First-principles data

Formula  Space group  Case  Method  Remark  Mean atomic volume [A^3/atom]  lab value
Si6TaTiV  P2, no. 3  -3% biaxial strain parallel to (001)  DFT (PBE)  -  13.3  -
Ag5Ba  P6/mmm, no. 191  -  PET-OMat-S (machine-learned potential)  -  23.5  volume = 21.94 Å³/atom (diffraction)
O6RuScSr2  R-3, no. 148  -  DFT (PBE)  -  13.0  -
GeO8Zr3  I-42m, no. 121  +0.5% [100] uniaxial strain  DFT (PBE)  -  11.2  unstrained GeO8Zr3 (I-42m): volume = 10.91 Å³/atom (diffraction)
CrI6Na2O18  P-1, no. 2  -  PBE+U  -  15.3  -
AsCu3  I-43d, no. 220  -0.75% [001] uniaxial strain  DFT-LDA  -  13.0  unstrained AsCu3 (I-43d): volume = 13.91 Å³/atom (diffraction)
Si8Ti3V  Amm2, no. 38  -  DFT (PBEsol)  -  13.7  -
IrTe2  P-3m1, no. 164  -  PET-OMat-S (machine-learned potential)  -  25.3  IrTe2 (C2): volume = 23.77 Å³/atom (100 K, diffraction)
SiGe  P-6m2  -  GFN1-xTB (tight binding)  -  23.2  -
TiTaAl6  P4/mmm  +0.5% biaxial strain in the (001) plane  DFT (PBE)  -  16.1  -
B2FeNi  Amm2, no. 38  +0.75% [100] uniaxial strain  PET-OMat-S (machine-learned potential)  -  8.0  -
CuAl  P-6m2  -  EAM (force field)  doubtful: it relaxed to a cell whose proportions differ from the given one's by over 8%  14.3  CuAl (C2/m): volume = 14.03 Å³/atom (diffraction)
Cu2ZnSnS4  I-4  +0.8% biaxial strain in the (001) plane  PET-OMat-S (machine-learned potential)  -  20.5  unstrained Cu2ZnSnS4 (I-4): volume = 20.02 Å³/atom (293 K, diffraction)
PbHgTe2  R-3m  -  vdW-DF-cx  -  30.8  -
ordered Sn0.5Ge0.5Se0.25S0.5Te0.25  Pm, no. 6  +1.6% [001] uniaxial strain  rev-vdW-DF2  -  26.2  -
S  P3221, no. 154  +1.5% biaxial strain parallel to (0001)  r2SCAN+D4  -  24.8  unstrained S (Fddd): volume = 25.76 Å³/atom (298 K, diffraction)